Calculated properties

compound & symmetry & system & method & remark & IP [eV] & lab value \\
\hline
rutile MgF2 & P42/mnm & (100) surface, 4.7 Å film & PBE & - & 9.43 & - \\
B2NP & R3m & (11-20) surface, 5.8 Å film & LDA & - & 5.55 & - \\
lithium gallium oxide (LiGaO$_{2}$) & Pna2$_{1}$ & (100) surface plane, slab thickness = 8.1 Å & PBEsol & - & 5.75 & - \\
Cd2Hg3Se2Te3 & Cm & (010) surface, 9.2 Å film & PBE+D4 & - & 5.17 & - \\
antimony(III) sulfide (Sb$_{2}$S$_{3}$) & C2/m & isolated sheet, thickness of 2 layers & LDA & - & 5.93 & - \\
WMoSe4 & Pmma & sheet, 1 layer & PBE & - & 5.20 & - \\
MgZnSSe & R3m & (11-20) surface, 6.0 Å film & PBEsol & - & 5.90 & - \\
tetragonal yttrium oxyfluoride (100) & P4/nmm & slab thickness = 5.7 Å & HSE06@PBE & - & 5.92 & - \\
cadmium germanium nitride (CdGeN$_{2}$) & - & (11-20) thin film, around 8 Å in thickness, indices relative to the ordered structure's axes, outermost Cd exchanged for Pb & LDA & - & 4.95 & - \\
aluminum antimonide (AlSb) & F-43m & (110) surface plane, slab thickness = 10.9 Å & PBEsol+D3 & - & 4.84 & ionisation energy 5.22 eV ((110) face) \\
PbBi$_{2}$Se$_{4}$ & R-3m & isolated sheet, thickness of 2 layers & HSE06 & - & 5.93 & - \\
ordered Ge$_{0.75}$Si$_{0.25}$ (10-10) & P6$_{3}$mc & hydrogen-terminated film, 13.7 Å thick & rev-vdW-DF2 & - & 4.04 & - \\
PtSnMoSe$_{6}$ & R3 & isolated sheet, thickness of 2 layers & r2SCAN+rVV10 & doubtful: the cells may differ in a second way, such as a distortion that only some of them made, so their differences needn't come from the stated change & 5.65 & - \\
ordered Sr$_{0.5}$Ca$_{0.5}$H$_{2}$ & - & (010) thin film, around 14 Å in thickness, indices relative to the ordered structure's axes & HSE06 & - & 4.50 & - \\
Sc$_{2}$In$_{2}$AlN$_{5}$ (010) & Imm2 & slab thickness = 9.1 Å & PBE & - & 4.07 & - \\
ordered Ga$_{0.5}$Al$_{0.5}$N & - & (100) thin film, t$_{film}$ ≈ 10 Å, surface ∥ parent {11-20}_hex, Sb replacing the outermost Al & PBEsol & - & 5.11 & - \\